| Crystal | Space group | Case | Functional | Result | experimental value |
|---|---|---|---|---|---|
| TlFeScCl6 | C2, no. 5 | - | r²SCAN+U+rVV10 | mean atomic volume 27.8 Å³ per atom | - |
| La5IrSn2 | Pbam, no. 55 | 119Sn Mössbauer spectroscopy | DFT (r2SCAN) | Sn Mössbauer isomer shift with respect to CaSnO3 or SnO2 1.86 mm/s; quadrupole splitting ΔE_Q of Sn -0.41 mm/s; electric field gradient (EFG) V_zz at tin nuclei 4.95 ×10²¹ V/m²; η of the EFG at Sn 0.15 | - |
| NbPd4Zn5 | P4/mmm, no. 123 | - | DFT (r2SCAN) | modulus of elasticity in shear 50.4 GPa; modulus of elasticity in tension 137 GPa; Poisson ratio (ν) 0.36; density ρ 9.80 g/cc; bulk modulus −V(∂P/∂V) 159 GPa; universal anisotropy factor A_U 3.9 | - |
| CrSbS4 | C2/m, no. 12 | - | r²SCAN+rVV10 | electron effective mass along b 0.99 m_e; m_e* at 6° from the ab-plane normal 1.9 m_e; electron effective mass at 6° from the a axis 4.6 m_e | - |
| HgZnS2 | Cm, no. 8 | - | DFT (r2SCAN) | single-crystal elastic constant C44 29.5 GPa; single-crystal elastic constant C55 24.3 GPa; single-crystal elastic constant C66 16.9 GPa; single-crystal elastic constant C15 2.3 GPa; single-crystal elastic constant C25 7.1 GPa; single-crystal elastic constant C35 -10.9 GPa | - |
| CsLiPaTe3 | P2_1/m, no. 11 | - | hybrid DFT (HSE06) | calculated minimum direct energy gap 2.17 eV | - |
| WPt3Zn2 | P4/mmm, no. 123 | - | DFT (r2SCAN) | single-crystal elastic constant C11 420 GPa; single-crystal elastic constant C12 83.7 GPa; single-crystal elastic constant C13 173 GPa; single-crystal elastic constant C33 295 GPa; single-crystal elastic constant C44 92.1 GPa; single-crystal elastic constant C66 70.3 GPa | - |
| CdMnH2F8 | C2/m, no. 12 | - | r²SCAN+U+rVV10 | opposite-spin valence band edge below the VBM 0.40 eV; energy of the other spin channel's band edge above the conduction band minimum 0.61 eV | - |
| K2MnSnI6 | R-3 | - | hybrid DFT (HSE06) | maximum absolute local magnetic moment on Mn (atomic-sphere integration) 4.62 Bohr magnetons | - |
| ε-FeSi-type nickel monosilicide | - | - | DFT (r2SCAN) | R(450 nm) 53 %; R(550 nm) 54 %; R(633 nm) 60 %; R(650 nm) 60 % | - |
| CaFeSn3 | I4mm, no. 107 | - | DFT (r2SCAN) | absolute local spin moment on Fe including SOC 2.22 Bohr magnetons; total spin magnetic moment with spin-orbit coupling 1.80 μB per formula unit | - |
| La2Mn3IrSi4 | P-4m2, no. 115 | - | DFT (r2SCAN) | ω_p 2.00 eV; v_F,rms 2.63 ×10⁵ m/s; figure of merit ρ_0λ 35.0 ×10⁻¹⁶ Ω m²; lowest plasma frequency ω_p 1.96 eV; Drude plasma energy (maximum over directions) 2.06 eV; ρλ along the most favorable axis 34.5 ×10⁻¹⁶ Ω m² | - |
| Rb6ZnBr8 | R-3, no. 148 | - | r²SCAN+rVV10 | energy above hull (E_hull) 70 meV atom⁻¹; cohesive energy 2.99 eV atom⁻¹; density ρ 3.79 g/cc | - |
| NbWFe4 | P-3m1, no. 164 | - | DFT (r2SCAN) | formation energy per atom 0.06 eV atom⁻¹ | - |
| TlBiNiCl6 | P312 | - | r²SCAN+U+rVV10 | total magnetic moment per atom 0.00 Bohr magnetons per atom | - |
| C4HF3N2O | P2_1/c, no. 14 | - | r²SCAN+rVV10 | mean atomic volume 10.8 Å³ per atom | volume = 11.40 Å³/atom (120 K, diffraction) |